DFT results

monoclinic calcium tin iodide (CaSnI$_{4}$) [C2/m]; AMSET without the carriers' screening of phonons (r2SCAN's bands fitted to HSE06's, with spin-orbit coupling); Seebeck coefficient with 10¹⁹ electrons per cm³ at 900 K by AMSET: -425 μV/K; rate at which polar phonons scatter electrons in the pure crystal at 900 K: 798.7 per ps; share of polar phonons in the pure crystal's scattering of electrons at 900 K: 89 %; conductivity with 10¹⁹ electrons per cm³ at 900 K by AMSET: 4 S/cm
tetragonal sodium terbium oxide (NaTbO$_{2}$) [I4$_{1}$/amd]; r2SCAN (remark: 4f moments left out); net magnetic moment: 0.0 μB/atom
cubic HgFe$_{2}$O$_{4}$ (mercury ferrite) [Fd-3m]; r2SCAN+U; lead of the lowest order, collinear or not, over parallel spins: 29 meV per magnetic atom
triclinic IrAs$_{2}$ (iridium diarsenide) [P-1]; r2SCAN+D4; formation energy: -0.1 eV/atom
YAu6Si2 [P4/mmm]; r2SCAN; phonon-limited resistivity at 300 K along the best direction in r2SCAN: 23.41 μΩ cm; ratio of the highest to the lowest resistivity by direction in r2SCAN: 1.08; phonon-limited resistivity at 77 K by Ziman's formula in r2SCAN: 5.20 μΩ cm; rise of the phonon-limited resistivity with temperature at 300 K in r2SCAN: 0.347 % per K; Drude lifetime of the electrons at 300 K in r2SCAN: 7.5 fs; plasma energy in r2SCAN: 5.23 eV
Ti3CBi [Pm-3m]; r2SCAN+rVV10, with independent particles; film's extinction coefficient k at 193 nm: 2.32; film's refractive index n at 193 nm: 1.32
orthorhombic SrY$_{2}$O$_{4}$ (strontium yttrate) [Pnma]; HSE06; calculated least direct gap: 5.30 eV; vs expt.: band gap = 6.1 eV (vacuum-ultraviolet reflectance)
antiperovskite TlSc$_{3}$C(210) surface; r2SCAN; work function: 3.3 eV